gallium nitride (space group #136) by HSE => electron effective mass 0.21 m₀; vs experiment: GaN (wurtzite, P63mc): electron mass 0.23 m_e (infrared spectroscopy)